DFT results

hybrid DFT (HSE06) predicts that a neutral missing Ca atom (next to 8 Ca and 6 Sr) in tetragonal Ca4Sr3 (I4/mmm) (35-atom simulation cell) has a density of states within about 0.4 eV of the Fermi level of 1.074 states/eV per atom.

DFT (r2SCAN) gives a neutral missing In atom in tetragonal Au2InZr3 (P4/mmm) (24-atom simulation cell) a density of states within about 0.4 eV of the Fermi level of 0.967 states/eV per atom.

DFT (PBEsol) predicts that Y6AuAg5 (P2/m) (remark: doubtful: it relaxed to a cell whose proportions differ from the given one's by over 8%) has a density of states within about 0.4 eV of the Fermi level of 0.781 states/eV per atom, a shear modulus (Hill average) of 31.40 GPa, a Young's modulus (Hill average) of 83.24 GPa, a Poisson's ratio (Hill average) of 0.325, a longitudinal speed of sound in a polycrystal of 3.973 km/s and a transverse speed of sound in a polycrystal of 2.021 km/s.

DFT (PBEsol) predicts that a P atom occupying a S lattice site in rhombohedral CoS2Te (R-3m) (12.5% P-doped) has a density of states within about 0.4 eV of the Fermi level of 0.492 states/eV per atom.

DFT (PBEsol) gives TaMo2 (P-3m1) a density of states within about 0.4 eV of the Fermi level of 0.552 states/eV per atom.

DFT (PBEsol) gives an Ag atom occupying a Rh lattice site (site 1 of 2) in hexagonal Rh2Sr (P6_3/mmc) (4.17% Ag-doped) a density of states within about 0.4 eV of the Fermi level of 1.002 states/eV per atom.

r²SCAN+D3(BJ)-ATM predicts that a Cd atom occupying a Mg lattice site in hexagonal Cu2GaMg3Y3 (P-62m) (1 in every 9 substituted) has a density of states within about 0.4 eV of the Fermi level of 0.659 states/eV per atom.

DFT (PBEsol) gives rhombohedral BGaZr2 (R-3m) a density of states within about 0.4 eV of the Fermi level of 0.541 states/eV per atom.

DFT (PBEsol) predicts that a Pb atom occupying an As lattice site (site 1 of 2) in trigonal AsHf2 (P31m) (1 in every 9 substituted) has a density of states within about 0.4 eV of the Fermi level of 0.626 states/eV per atom.

DFT (PBEsol) gives neutral antisite Ta on the Ge sublattice (next to 1 Ge, 3 Hf and 5 Ta) in monoclinic Ge4Hf2Ta3 (P2_1/c) (36-atom simulation cell) a density of states within about 0.4 eV of the Fermi level of 0.382 states/eV per atom.

r²SCAN+SOC predicts that tetragonal CuIr4P3Y2 (P-4m2) has a density of states within about 0.4 eV of the Fermi level of 0.341 states/eV per atom.

DFT (PBEsol) predicts that orthorhombic Ag3Cu3Ti4 (Amm2) (remark: not the ground state) has a density of states within about 0.4 eV of the Fermi level of 0.925 states/eV per atom, a spin polarisation near the Fermi level of 3.02 % and a largest spin moment on one atom of 0.398 μB.

WC gives L10 NiFe (P4/mmm) a density of states within about 0.4 eV of the Fermi level of 0.752 states/eV per atom, a spin polarisation near the Fermi level of -34.54 % and a largest spin moment on one atom of 2.634 μB. Measurements on Fe0.5Ni0.5 (alloy, Fm-3m) find an ordered moment of 2.54 μB (single crystal, for Fe, 300 K, disordered, neutron scattering).

DFT-LDA predicts that a neutral missing Sc atom in cubic OSc3Sn (Pm-3m) (35-atom simulation cell) has a density of states within about 0.4 eV of the Fermi level of 0.917 states/eV per atom.

DFT (PBEsol) predicts that an Au atom occupying an Ir lattice site (next to 1 Cr and 11 Ir) in tetragonal CrIr8 (I4/mmm) (1 in every 24 substituted) has a density of states within about 0.4 eV of the Fermi level of 0.844 states/eV per atom.

DFT (PBEsol) gives an Ir atom occupying a Pt lattice site in L12 InPt3 (1 in every 24 substituted) a density of states within about 0.4 eV of the Fermi level of 0.706 states/eV per atom.

optB88-vdW gives a neutral H interstitial in tetragonal Mo5Pt2Ti (P-4m2) (32-atom simulation cell) a density of states within about 0.4 eV of the Fermi level of 0.988 states/eV per atom.

hybrid DFT (HSE06) predicts that As substituting for N in MoN (P3m1) (1 in 18) has a density of states within about 0.4 eV of the Fermi level of 0.383 states/eV per atom.

DFT (PBEsol) predicts that C substituting for B in Mg2B (P-3m1) (1 in 18) has a density of states within about 0.4 eV of the Fermi level of 0.303 states/eV per atom.

DFT (r2SCAN) predicts that a Ga atom occupying a Sn lattice site (site 2 of 3) in orthorhombic IrLa2Ni3Sn4 (C222) (1 in every 12 substituted) has a density of states within about 0.4 eV of the Fermi level of 0.624 states/eV per atom.

optB88-vdW gives a neutral missing Sb atom in monoclinic BaBiSbZn (C2/m) (32-atom simulation cell) a density of states within about 0.4 eV of the Fermi level of 0.265 states/eV per atom.

DFT (PBEsol) predicts that a Pt atom occupying a Ca lattice site in orthorhombic CaO4Ti2 (Cmcm) (1 in every 6 substituted) has a density of states within about 0.4 eV of the Fermi level of 0.393 states/eV per atom.

MS0 predicts that a neutral N interstitial in rhombohedral Al4LaPd2Ru (R-3m) (32-atom simulation cell) has a density of states within about 0.4 eV of the Fermi level of 0.353 states/eV per atom.

r²SCAN+SOC predicts that orthorhombic BiCu2GeHf2SbSi (I2_12_12_1) has a density of states within about 0.4 eV of the Fermi level of 0.227 states/eV per atom.

r²SCAN+SOC predicts that Mg4RhCu3 (P4/mmm) has a density of states within about 0.4 eV of the Fermi level of 0.381 states/eV per atom.

DFT (PBEsol) predicts that a neutral C interstitial in monoclinic PSi2Te3Y6 (C2/m) (36-atom simulation cell) has a density of states within about 0.4 eV of the Fermi level of 0.274 states/eV per atom.

hybrid DFT (HSE06) predicts that trigonal Ba2IrZn6 (P-3m1) has a density of states within about 0.4 eV of the Fermi level of 0.468 states/eV per atom.

rVV10 predicts that a Sr atom occupying a Nb lattice site in 1T-NbSe2 (1 in every 9 substituted) has a density of states within about 0.4 eV of the Fermi level of 0.534 states/eV per atom.

hybrid DFT (HSE06) gives tetragonal CoCu2Ti (P4/mmm) a density of states within about 0.4 eV of the Fermi level of 0.726 states/eV per atom.

DFT (PBEsol) gives cubic ordered Ta0.75Nb0.25Mo (Im-3m) a density of states within about 0.4 eV of the Fermi level of 0.726 states/eV per atom, an elastic constant C12 of 157.8 GPa, an elastic constant C44 of 76.18 GPa, a highest zone-centre vibration of the computed cell of 251.2 cm⁻¹ and an energy of mixing from Ta3Mo5 and Ta3Nb5 in the Im-3m structure of -45.91 meV/atom.

r²SCAN+SOC predicts that monoclinic As2W (C2/m) has a density of states within about 0.4 eV of the Fermi level of 0.372 states/eV per atom.

vdW-DF-C09 predicts that double perovskite IrLa2O6Zn has a density of states within about 0.4 eV of the Fermi level of 0.529 states/eV per atom, a spin polarisation near the Fermi level of -26.96 % and a largest spin moment on one atom of 0.510 μB. In experiments on it, the ordered moment is 0.87 μB (monoclinic double perovskite, for Ir, 1.8 K, neutron powder diffraction).